PET-OMat-S (machine-learned potential) predicts that Mn3Co4 [No. 166] (-3% biaxial strain parallel to (0001)) has an atomic volume of 9.8 Å³ per atom.

GGA-PBEsol gives thiospinel CuV2S4 (P = 6 GPa) an atomic volume of 15.3 Å³ per atom.

r2SCAN meta-GGA predicts that Pb2TiHfO6 [No. 123] has an atomic volume of 13.1 Å³ per atom.

GGA-PBE gives MgCdF4 [No. 65] (+1.5% biaxial strain parallel to (010)) an atomic volume of 14.0 Å³ per atom.

PET-OMAD-S (machine-learned potential) gives Nb3CN2 [No. 12] (-2.25% biaxial strain parallel to (001)) an atomic volume of 10.5 Å³ per atom.

rev-vdW-DF2 gives SnCuO2 [No. 8] an atomic volume of 14.8 Å³ per atom.

r2SCAN meta-GGA predicts that Al2NP [No. 115] (Pm-ordered, unlike-pair fraction 67%) has an atomic volume of 14.8 Å³ per atom.

GGA-PBE predicts that LuNi3Ga2 [No. 189] has an atomic volume of 14.7 Å³ per atom.

PET-MAD-S 1.6 (machine-learned potential) gives InAl3P2As2 [R3m] an atomic volume of 23.0 Å³ per atom.

GGA-PBE gives Be5Pt [No. 216] an atomic volume of 8.9 Å³ per atom.

PET-OMAD-S (machine-learned potential) predicts that luzonite Ga3AlAs4 [No. 215] (-1.2% biaxial strain parallel to (001)) has an atomic volume of 22.5 Å³ per atom.

rev-vdW-DF2 gives NbWS2Se2 [No. 187] an atomic volume of 20.0 Å³ per atom.

As measured, unstrained AgCrO2 (R-3m) has a volume of 11.90 Å³/atom (diffraction). GGA-PBEsol predicts that AgCrO2 [No. 12] (-1.5% biaxial strain parallel to (010)) has an atomic volume of 11.3 Å³ per atom.

r2SCAN meta-GGA gives IrNi7Ge2Si6 [No. 6] an atomic volume of 12.6 Å³ per atom.

DFT-LDA predicts that Cd3ZnS4 [No. 215] (P = 6 GPa) has an atomic volume of 21.1 Å³ per atom.

GGA-PBEsol predicts that HgInGaSe4 [No. 39] (P = 1 GPa) has an atomic volume of 25.8 Å³ per atom.

MACE-MPA-0 (machine-learned potential) gives Sc2RuBiO6 [No. 146] (+0.75% biaxial strain parallel to (0001)) an atomic volume of 12.9 Å³ per atom.

GGA-PBEsol predicts that CdZn4SeTe4 [No. 166] has an atomic volume of 22.6 Å³ per atom.

GGA-PBE predicts that La2ScAlO6 [I4/m] (+1% biaxial strain in the (001) plane) has an atomic volume of 12.5 Å³ per atom.

GGA-PBE gives Cs2AgCrCl6 [No. 164] ([11-20] axis strained uniaxially by -2%) an atomic volume of 30.9 Å³ per atom.

r2SCAN meta-GGA predicts that YCdInO4 [R3m] (at 7.5 GPa) has an atomic volume of 14.4 Å³ per atom.

AM05 gives Ni4GeSi3 [No. 36] an atomic volume of 12.1 Å³ per atom.

DFT-LDA predicts that TiSiGe [C2/m] has an atomic volume of 14.5 Å³ per atom.

PET-OMAD-S (machine-learned potential) gives MgGeN2 [No. 14] (+1% biaxial strain parallel to (010)) an atomic volume of 12.5 Å³ per atom.

Experimentally, unstrained InN (P63mc) has a volume of 15.39 Å³/atom (diffraction). GFN1-xTB (tight binding) gives hexagonal InN (+1.5% biaxial strain parallel to (10-10)) an atomic volume of 17.7 Å³ per atom.

As measured, Cu (Fm-3m) has a volume of 11.49 Å³/atom (180 K, diffraction). GFN1-xTB (tight binding) predicts that hcp Cu has an atomic volume of 14.0 Å³ per atom.

rev-vdW-DF2 predicts that TiMoSeTe3 [No. 156] ([11-20] axis strained uniaxially by -3%) has an atomic volume of 24.8 Å³ per atom.

As measured, BP (F-43m) has a volume of 11.68 Å³/atom (diffraction). PET-OMAD-S (machine-learned potential) predicts that BP [No. 194] has an atomic volume of 10.1 Å³ per atom.

Measurements on TiS2 (P-3m1) find a volume of 19.14 Å³/atom (diffraction). DFT-LDA predicts that TiS2 [No. 164] has an atomic volume of 17.2 Å³ per atom.

PET-OMat-S (machine-learned potential) gives TaCoAl2 [No. 69] an atomic volume of 14.8 Å³ per atom.

r2SCAN meta-GGA gives Ca4Bi2PN [No. 38] an atomic volume of 26.5 Å³ per atom.

As measured, PdTe2 (P-3m1) has a volume of 23.90 Å³/atom (113 K, diffraction). rVV10 predicts that PdTe2 [No. 205] has an atomic volume of 25.9 Å³ per atom.